DFT (PBEsol) predicts that Be2Si (Fm-3m) has a volume of 12.1 A^3/atom.

rev-vdW-DF2 predicts that AlBN2 (P-3m1) has a volume of 12.4 A^3/atom.

DFT (PBEsol) gives ordered Ga0.5Al0.5Sb (P3m1) a volume of 28.8 A^3/atom.

r2SCAN+D3(BJ) predicts that moncheite (PtTe2) has a volume of 24.7 A^3/atom. Measurements on it find a volume of 24.43 Å³/atom (diffraction).

DFT (PBE) gives ZnPtO3 (Cmcm) (at 4 GPa) a volume of 10.5 A^3/atom.

PET-OMAD-S (machine-learned potential) predicts that double perovskite Cs2NaYCl6 (at 1.5 GPa) has a volume of 28.5 A^3/atom. As measured, Cs2NaYCl6 (Fm-3m) at ambient pressure has a volume of 30.97 Å³/atom (diffraction).

PW91 predicts that LaGa2 (P6/mmm) has a volume of 24.3 A^3/atom. In the lab, LaGa2 (P6/mmm) shows a volume of 23.79 Å³/atom (diffraction).

MACE-MPA-0 (machine-learned potential) predicts that VMnZn6 (P4/mmm) (-2.4% biaxial strain in the (001) plane) has a volume of 13.9 A^3/atom.